DFT results

compound  space group  case  experiment  functional  result
Co1 Ni1  Pm-3m, #221  -  Co1 Ni1 (alloy, Fm-3m): ordered moment = 1.8 μB (for Co, neutron diffuse scattering)  DFT (LDA)  density of states N(E) averaged over approximately EF ± 0.2 eV 1.816 states/eV per atom; avg. Fermi velocity vF 2.003 10⁵ m/s; spin polarization near the Fermi level -82.16 %; highest spin moment of any atom 1.616 μ_B
Fe1 Ge1 Mn1  Pmmn, #59  at 8 GPa  -  DFT (r2SCAN)  density of states N(E) averaged over approximately EF ± 0.2 eV 0.372 states/eV per atom; spin polarization near the Fermi level -34.74 %; highest spin moment of any atom 3.196 μ_B